PBE+D3(BJ) predicts that a 2D form of SnGeS2TeSe has an electron work function of 5.04 eV.
DFT-PBEsol gives a Sb-for-Ti substitution (SbTi) in orthorhombic perovskite BTO (1 in 6) (remark: doubtful) an energy of substitution of 5.94 eV.
LDA (VWN) predicts that 1T-vanadium disulfide [P-3m1, No. 164] has a DOS within ~0.2 eV of EF of 0.730 states/eV per atom and an average Fermi velocity of 3.139 10⁵ m/s.
DFT-PBE gives Mo3Fe3Al2C2 [P-4m2] a DOS within ~0.4 eV of EF of 0.835 states/eV per atom, a spin polarisation in the vicinity of the Fermi level of -24.05 %, a Voigt–Reuss–Hill shear modulus of 94.80 GPa, a VRH-averaged elastic modulus E of 246.9 GPa, a second-order elastic constant C11 of 396.2 GPa and a second-order elastic constant C12 of 110.8 GPa.
DFT-HSE06 gives In2Ga3As4Sb [R3m] a calculated Eg of 0.27 eV.
DFT-PBE predicts that a neutral Ga interstitial (Ga_i) in GaBBi2 [P3m1, No. 156] (36-atom cell) has a maximum host-atom displacement of 0.155 Å.
As measured, Li (Im-3m) has a work function of 2.93 eV (polycrystal, field emission). DFT-PBEsol predicts that the (0001) surface plane of hexagonal close-packed lithium metal (20.0 Å film) has an electron work function of 3.28 eV.
optB88-vdW gives the (110) surface plane of VTiGe4 [F222, No. 22] (8.5 Å film) a DOS within ~0.2 eV of EF of 0.603 states/eV per atom, a spin polarisation in the vicinity of the Fermi level of 8.88 % and a highest spin moment of any atom of 1.617 μB.
When SiO2 (amorphous) is measured, the ionisation energy is 9.4 eV. r2SCAN+D4 gives the (110) surface plane of beta-cristobalite silicon dioxide [I-42d, No. 122] (8.8 Å film) an ionization potential (IP) of 8.44 eV.
DFT (LDA) predicts that the (10-11) surface plane of Ni3Sn-type CdMg3 (3.7 Å film) has a γ_surf of 0.88 J/m^2.
DFT-PBE gives a neutral In vacancy (site 2 of 2) in Sc4In2AlN7 [R3m] (42-atom cell) an average outward displacement of the defect's nearest neighbors of 0.125 Å and a maximum host-atom displacement of 0.175 Å.
PBE+D3(BJ) gives a 2D form of Bi4Se5Te [C2/m, No. 12] (2 layers) an ionization potential (IP) of 5.52 eV.
DFT-r2SCAN gives an Al-for-Cd substitution (AlCd) in CdAg4MgLi2 [R-3m, No. 166] (1 in 4) a DOS within ~0.4 eV of EF of 0.281 states/eV per atom.
Measurements on bulk Na2PdC2 (P-3m1) find a smallest direct gap of 2.09 eV (powder, diffuse reflectance). DFT-PBE gives the (11-20) surface of Na2PdC2 [P-3m1] (4.5 Å film) a calculated Eg of 1.28 eV.
PW91 predicts that the (001) surface plane of NaCl-type magnesium selenide (13.6 Å film) (remark: doubtful: it includes the strain energy of another functional's geometry) has a γ_surf of 0.36 J/m^2.
PBE+D3(BJ) gives a Ta-for-Nb substitution (TaNb) in WNbS3Te [P3m1, No. 156] (1 in 4) a lattice constant a of 3.228 Å, a c-axis lattice parameter of 12.77 Å, a mean distance between the dopant and its 3 nearest neighbours of 2.407 Å and a change in average atomic volume of 0.045 %.